Calculated properties

Within PBEsol, a neutral Se-on-Sb antisite in a sheet of InSbSe3 (20-atom cell) is found to have a height between the outermost atoms of 6.596 Å, a mean outward shift of the defect site's first shell of neighbours of -0.135 Å and a largest shift of a host atom of 0.195 Å.

Within HSE06, ilmenite-type potassium metaantimonate is found to have a computed smallest direct gap of 4.406 eV.

Within PBE, MgZn2O3 (Cmc21) is found to have a computed widest gap near the Fermi level of 1.697 eV and a computed gap between filled and empty levels of 1.697 eV. Measurements on MgZn2O3 (alloy, P63mc) find a band gap of 3.99 eV (film, optical transmission).

Within r2SCAN, a neutral cesium-site vacancy in Br3CsIK3 (Pm-3m, No. 221) (pure-element reservoirs, 32-atom supercell) is found to have a defect formation energy of 5.30 eV.

Within r2SCAN, Si2Sn (P3m1, No. 156) is found to have a density of states within about 0.4 eV of the Fermi level of 0.072 states/eV per atom.

Within HSEsol, a freestanding sheet of AsClTi (P3m1, No. 156) (1L) is found to have a computed band gap of 1.27 eV.

C (R-3m) was studied in LDA, where its volume equals 9.0 Å³/atom. In the lab, C (Fd-3m) shows a volume of 5.67 Å³/atom (283 K, diffraction).

The (11-20) surface of PbCdSSe (R3m) (8.0 Å film) was studied in r2SCAN, where its electron affinity equals 3.26 eV.